NiAs-type AlAs
functional: PW91
remark: doubtful: it includes the strain energy of another functional's geometry
structural energy difference relative to the Pa-3 form: 115.8 meV atom⁻¹

GeSi4C5 in Cm
functional: PET-MAD-S 1.6 (machine-learned potential)
heat of formation: -0.20 eV atom⁻¹

Bi<sub>2</sub>O<sub>2</sub>Se in I4/mmm, #139, -1.6% uniaxial strain along [001]
functional: PBEsol
V/N: 18.1 A^3/atom
experimental value: unstrained Bi2O2Se (I4/mmm): volume = 18.49 Å³/atom (diffraction)

KFe<sub>2</sub>P<sub>2</sub> in I4/mmm, #139
functional: PBE
calculated band gap: 0.00 eV

ordered GaTe<sub>0.25</sub>Se<sub>0.75</sub> in P3m1, #156, +1.2% uniaxial strain along [11-20]
functional: PBE+D3(BJ)
unit-cell parameter a: 3.861 Å
lattice parameter c: 16.07 Å
D<sub>calc</sub>: 5.112 g/cc
avg. NN distance r<sub>NN</sub>: 2.492 Å
minimum first-shell distance around Ga: 2.445 Å
longest Ga–X distance (X = first-shell neighbor): 2.627 Å

GeBi2Se2Te2, sheet
functional: PBE
remark: doubtful
WF: 4.51 eV

Zn2SSe in R3m, +0.8% uniaxial strain along [0001]
functional: HSE06@PBE
calculated direct band gap: 2.532 eV

GaB3SbN3 in R3m
functional: PBEsol
heat of formation: -0.42 eV atom⁻¹

TiCl<sub>4</sub> in P2/c, #13, -2.4% biaxial strain in the (001) plane
functional: PBE+D3(BJ)
longest Cl–X distance (X = first-shell neighbor): 2.559 Å

CuInPCl in I212121, +2% biaxial strain in the (001) plane
functional: PBEsol
strain energy E<sub>s</sub>: 3.601 meV atom⁻¹

WCoNi<sub>2</sub> in Pmmm, #47
functional: rev-vdW-DF2
remark: not the ground state
net magnetic moment μ: 0.00 μB per atom

Ba2RuSnO6 in Fm-3m
functional: r2SCAN
net magnetic moment μ: 0.21 μB per atom

Ti<sub>4</sub>MoN<sub>5</sub> in R-3m, #166, -3% uniaxial strain along [0001]
functional: r2SCAN
DOS within ~0.2 eV of E<sub>F</sub>: 0.424 states/eV per atom

Cs<sub>6</sub>OCl<sub>4</sub> in R-3c, #167
functional: PBE
calculated band gap: 1.99 eV

ScCo<sub>4</sub>Al<sub>8</sub> in I4/mmm, #139, +1.6% biaxial strain in the (110) plane
functional: PBEsol
lattice strain Δd/d<sub>0</sub> of the (110) planes: -0.923 %

Sn<sub>3</sub>Hf<sub>3</sub>N<sub>8</sub> in Imm2, #44
functional: PBEsol
m<sub>h</sub>* (harmonic average over directions): 0.615 m₀

TiTaNbC3 in P-3m1, at 2 GPa
functional: PBEsol
unit-cell parameter a: 3.108 Å
lattice parameter c: 15.18 Å
D<sub>calc</sub>: 9.359 g/cc
avg. NN distance r<sub>NN</sub>: 2.186 Å
minimum first-shell distance around Ti: 2.162 Å
longest Ti–X distance (X = first-shell neighbor): 2.184 Å

V8CN in P4/mmm
functional: MACE-MPA-0 (machine-learned potential)
incompressibility: 205 GPa

Hg<sub>3</sub>Bi<sub>2</sub>S<sub>2</sub>Cl<sub>8</sub> in C2/m, #12, -1% biaxial strain in the (001) plane
functional: r2SCAN+D3(BJ)
V/N: 26.4 A^3/atom
experimental value: unstrained Hg3Bi2S2Cl8 (C2/m): volume = 26.40 Å³/atom (293 K, diffraction)

ordered Hf<sub>0.75</sub>Ti<sub>0.25</sub>O<sub>2</sub> in C222, #21, +2% biaxial strain in the (001) plane
functional: MACE-MPA-0+D3(BJ) (machine-learned potential)
strain energy E<sub>s</sub>: 6.516 meV atom⁻¹
mean biaxial stress (tension positive): 3.860 GPa

WOS in Cmmm, #65
functional: optB86b-vdW
DOS within ~0.2 eV of E<sub>F</sub>: 0.368 states/eV per atom

ZnSn<sub>3</sub>O<sub>4</sub> in Pmm2, #25
functional: r2SCAN
calculated band gap: 0.63 eV

Zn<sub>6</sub>S<sub>5</sub>Se in P3m1, #156
functional: PBEsol
remark: without LO-TO splitting
highest phonon wavenumber at q = 0 (without LO–TO splitting): 338 cm-1

TaPtS4 in P2/m, at 1 GPa
functional: r2SCAN
DOS within ~0.2 eV of E<sub>F</sub>: 0.533 states/eV per atom

ordered Mg<sub>0.5</sub>Zn<sub>0.5</sub>O in Pmmn, #59, +2% biaxial strain in the (010) plane
functional: LDA
calculated direct band gap: 2.728 eV
experimental value: Mg0.5Zn0.5O (alloy, P63mc): band gap = 4.5 eV (film)

Ti<sub>5</sub>S<sub>8</sub> in C2/m, #12, +2.4% biaxial strain in the (001) plane
functional: GFN1-xTB (tight binding)
remark: doubtful: it relaxed to a cell whose proportions differ from the given one's by over 8%
DOS within ~0.4 eV of E<sub>F</sub>: 1.578 states/eV per atom
strain energy E<sub>s</sub>: 9.147 meV atom⁻¹
mean biaxial stress (tension positive): 2.937 GPa

LaAgO2 in R-3m
functional: PET-OMAD-S (machine-learned potential)
V/N: 18.9 A^3/atom

Au2HgSiTe4 in I-42m
functional: PBEsol
wavenumber of the lowest-lying optical phonon at the Brillouin zone centre (negative if imaginary): 16.48 cm-1

ordered Si<sub>0.5</sub>Ge<sub>0.5</sub> in P2/c, #13, +3% biaxial strain in the (001) plane
functional: PBE
longest Si–X distance (X = first-shell neighbor): 2.855 Å
lattice strain Δd/d<sub>0</sub> of the (001) planes: -1.387 %

MgCaO<sub>2</sub> in R-3m, #166, -1% biaxial strain in the (11-20) plane
functional: PBEsol
lattice parameter c: 15.47 Å
D<sub>calc</sub>: 3.549 g/cc
avg. NN distance r<sub>NN</sub>: 2.193 Å
minimum first-shell distance around O: 2.153 Å
longest O–X distance (X = first-shell neighbor): 2.319 Å
lattice strain Δd/d<sub>0</sub> of the (11-20) planes: 0.639 %

SrCdBiF in P4/nmm, #129, on the lattice of SrCdSbF
functional: PBEsol
electron effective mass m*: 0.09 m₀

AuNiF4 in Cmmm
functional: PBE+U
unit-cell parameter a: 6.867 Å
cell parameter along the b axis: 7.360 Å
lattice parameter c: 3.281 Å